Simulation summary

Formula  Space group  System  experiment  Functional  Remark  Result
Cu-Pt-Ni-Al compound Cu2PtNiAl4  Imma  -  -  DFT (LDA)  doubtful: it includes the strain energy of another functional's geometry  ΔEf -0.6 eV/atom
Sr-Ca-Ni-Al compound SrCaNi2Al6  Amm2  -  -  r²SCAN+rVV10  -  ΔEf -0.4 eV/atom
Ta2CrZn  P4/mmm  -  -  MS-PBEl  -  D(E) averaged from about 0.2 eV below to about 0.2 eV above EF 0.356 states/eV per atom; mean magnitude of the group velocity on the Fermi surface 3.480 10⁵ m/s
ZrTiO4  P21  +1.12% shear strain between [010] and [001]  unstrained ZrTiO4 (alloy, Pbcn): band gap = 3.65 eV (diffuse reflectance at room temperature)  DFT-PBEsol  -  computed minimum direct energy gap 2.723 eV